[BEEF-vdW] orthorhombic Cu3Te2 (No. 63): volume = 19.8 Å³ per atom
[PET-OMat-S (machine-learned potential)] monoclinic Sc3Te4 (No. 12): volume = 29.0 Å³ per atom
[PBEsol] TaMoCo6 (I4mm): volume = 11.3 Å³ per atom
[rev-vdW-DF2] MoSn2S4Se2 (C2/m), -1% biaxial strain in the (001) plane: volume = 22.3 Å³ per atom
[PBEsol] LiBGeO4 (I-4), -0.5% biaxial strain in the (110) plane: volume = 10.0 Å³ per atom [expt.: unstrained LiBGeO4 (I-4): volume 9.99 Å³/atom (diffraction)]
[r2SCAN] rhombohedral WY6O12 (No. 148): volume = 13.5 Å³ per atom [expt.: volume 13.45 Å³/atom (diffraction)]
[PBEsol] tetragonal MnNb2Zr (No. 123): volume = 16.8 Å³ per atom
[PBEsol] Ba2CaMnO6 (Fm-3m): volume = 13.5 Å³ per atom
[PBEsol] tetragonal GaAlIn2Ni12 (No. 139), (001)-plane biaxial strain: -1.6%: volume = 11.6 Å³ per atom
[HSE06] tetragonal Ta2SrO6 (No. 123), (001)-plane biaxial strain: -1%: volume = 13.5 Å³ per atom [expt.: unstrained Ta2SrO6 (Pnma): volume 13.12 Å³/atom (diffraction)]
[SevenNet-l3i5 (machine-learned potential)] tetragonal GaZnCu2Te4 (No. 82), +0.5% [100] uniaxial strain: volume = 28.0 Å³ per atom
[r2SCAN] tetragonal ordered Ta0.5Nb0.5Au4 (No. 83): volume = 17.4 Å³ per atom
[PET-OMat-S (machine-learned potential)] monoclinic Al5InAs5Sb (No. 8), +1.6% [010] uniaxial strain: volume = 25.7 Å³ per atom
[SevenNet-l3i5 (machine-learned potential)] cubic CdWSr2O6: volume = 14.6 Å³ per atom
[r2SCAN] monoclinic Mo2NiSi2 (No. 12): volume = 13.2 Å³ per atom
[r2SCAN] TaInF3 (Pm-3m) (remark: doubtful: a missing or small moment may come from starting with too little spin, or none): volume = 15.6 Å³ per atom
[TM] trigonal In2Co3 (No. 164): volume = 15.5 Å³ per atom
[AM05] hexagonal Bi2RuZr3Hf3 (No. 189): volume = 21.5 Å³ per atom
[bond-order (force field)] Cd2SeTe (P-4m2): volume = 30.6 Å³ per atom
[r2SCAN] hexagonal SnTa4C2Se (No. 187), +3% [1-100] uniaxial strain: volume = 15.5 Å³ per atom
[PET-MAD-S 1.6 (machine-learned potential)] orthorhombic Sn4CSi3 (No. 38), (001)-plane biaxial strain: -1%: volume = 24.0 Å³ per atom
[PBEsol] trigonal Al7In2 (No. 162): volume = 18.4 Å³ per atom
[LDA] trigonal SnAl2MgO6 (No. 164): volume = 10.8 Å³ per atom
[PET-OMat-S (machine-learned potential)] rhombohedral Cd3Sn2S3Se2 (No. 160): volume = 30.8 Å³ per atom